First-principles data

HSE06@PBE predicts that double perovskite Cs2NaYBr6 has a computed Eg^dir of 5.624 eV.
HSE06 gives ScAuGe (space group F-43m, #216) a computed Eg^dir of 1.428 eV.
PBEsol gives YScN2 (space group P3m1, #156) a computed Eg^dir of 1.868 eV.
PBE0 predicts that rock-salt strontium selenide (space group Fm-3m, #225) has a computed Eg^dir of 4.572 eV. Measurements on it find a smallest direct gap of 4.47 eV (NaCl type, single crystal, 2 K, direct gap at X point).
WC gives antifluorite magnesium silicide (+1.5% uniaxial strain parallel to [001]) a computed Eg^dir of 1.829 eV. Experimentally, unstrained Mg2Si (Fm-3m) has a smallest direct gap of 2.17 eV (roughly, at 77 K, by reflectivity).
HSE06@PBE gives MgZn2Te3 (space group I-4m2, #119) a computed Eg^dir of 2.375 eV.
PBE0@PBE gives tetragonal SrC2 (space group I4/mmm) (-1% uniaxial strain along [110]) a computed Eg^dir of 4.460 eV.
PBE predicts that TiSi2C3 (space group I-4m2, #119) ((001)-plane biaxial strain: -1%) has a computed Eg^dir of 0.831 eV.
HSE06@PBE predicts that Na2HgO2 (space group I4/mmm, #139) ((001)-plane biaxial strain: -3%) has a computed Eg^dir of 3.087 eV.
HSE06 predicts that 2H-SnS2 (space group P-3m1) has a computed Eg^dir of 2.682 eV. In experiments on it, the smallest direct gap is 2.88 eV (CdI2 type, single crystal, forbidden direct transitions, optical absorption).
HSE06@PBE predicts that cubic boron arsenide has a computed Eg^dir of 4.109 eV. In the lab, it shows a smallest direct gap of 4.12 eV (298 K, ellipsometry).
HSE06@PBE predicts that potassium iodide (KI) (space group Fm-3m, #225) has a computed Eg^dir of 4.910 eV. Experimentally, KI (Fm-3m) has a band gap of 6.3 eV.